DFT results

WC gives trigonal TiGe₂O₆ (space group P3̄1m) an effective mass of electrons of 1.14 m0.

In the lab, ZnCN2 (I-42d) shows a volume of 13.16 Å³/atom (293 K, diffraction). PET-OMat-S (machine-learned potential) predicts that rhombohedral ZnCN₂ (space group R3̄m) has an average volume per atom of 11 Å³ per atom.

vdW-DF3-opt2 gives tetragonal Rb₂SF₄Br₂ (space group I4/mmm) an average volume per atom of 24 Å³ per atom.

PET-OMat-S (machine-learned potential) gives monoclinic ordered SrNiRuSi₁.₅Ge₀.₅ (space group C2) (-1.5% biaxial strain parallel to (001)) an average volume per atom of 17 Å³ per atom.